NiAlSi [I4/mmm, tetragonal]
functional: DFT (r2SCAN)
energy of formation: -0.46 eV/atom

Li2AgBiO4 [P2/m, monoclinic]
functional: DFT (r2SCAN)
density: 5.66 g/cm³
cohesive energy: 3.71 eV/atom

CsMgF3 [P63/mmc]
functional: DFT (r2SCAN)
net moment: 0.00 μB/atom

TlLuYF7 [Cmcm]
functional: DFT (r2SCAN)
density: 5.95 g/cm³
energy above competing phases: 29 meV/atom
cohesive energy: 5.59 eV/atom

Ag2MoO4 [Fd-3m]
functional: DFT-PBE
calculated least direct gap: 1.94 eV
observed: optical gap = 3.38 eV (the highest of five samples, the lowest being 3.30 eV, at an unstated temperature, by diffuse reflectance, on a powder)

CsCl-type RuSi
functional: DFT-PBE
bulk modulus: 254 GPa

Na2RhTeO6 [R3]
functional: DFT (r2SCAN)
energy of formation: -1.37 eV/atom

KMgAlF6 [F-43m, cubic]
functional: DFT-PBE
density: 2.91 g/cm³
energy above competing phases: 20 meV/atom
cohesive energy: 4.80 eV/atom

MgAlCr2O6 [R3, rhombohedral]
functional: DFT-PBE
largest atomic moment: 1.98 μB
magnetisation: 0.00 T
lead of parallel spins over the best other order: -3 meV per magnetic atom

B33 HfNi, without spin polarization
functional: DFT (r2SCAN)
calculated band gap: 0.00 eV

RbMo2Br4Cl3 [C2, monoclinic]
functional: r²SCAN+U
density: 3.88 g/cm³
energy above competing phases: 37 meV/atom

LiGe3SbTe5 [R3m, rhombohedral]
functional: r²SCAN+rVV10
density: 5.98 g/cm³
energy above competing phases: 33 meV/atom
cohesive energy: 3.13 eV/atom

Cs3ZnICl4 [I4/mcm]
functional: r²SCAN+rVV10
volume: 36.7 Å³/atom

V3(BO3)2 [Pnnm]
functional: DFT (r2SCAN)
volume: 9.8 Å³/atom

SrBiO2Cl [Cmcm, orthorhombic]
functional: r²SCAN+U
net moment: 0.00 μB/atom

HfTi2Ni9 [C2/m, monoclinic], without spin polarization
functional: DFT (r2SCAN)
calculated band gap: 0.00 eV